Calculated properties

formula, symmetry, case, expt., functional, volume [Å³ per atom]
In₃Te₄, "R3̄m, No. 166", uniaxially strained by -0.75% along [11̄00], -, DFT-LDA, 29
ScAg₂InO₄, "P3̄m1, No. 164", -, -, PET-OMAD-S+D3(BJ) (machine-learned potential), 14
Si₇C, "Pmm2, No. 25", uniaxially strained by +2.4% along [010], -, PET-MAD-S 1.6 (machine-learned potential), 17
La₃FeIn, "P4mm, No. 99", -, -, HSE06 hybrid DFT, 29
SrMg₂AsP, "P3m1, No. 156", superlattice with 3/3 periodicity, -, DFT (PBEsol), 24
RuNi3Al4, P4/mmm, -, -, DFT (PBEsol), 12
NbIrAgPt, "Pmmm, No. 47", -, -, r2SCAN meta-GGA, 16
dicopper tin trisulfide, "Cc, No. 9", uniaxially strained by +1% along [001], unstrained Cu2SnS3 (Cc): volume 20.11 Å³/atom (diffraction), r2SCAN meta-GGA, 20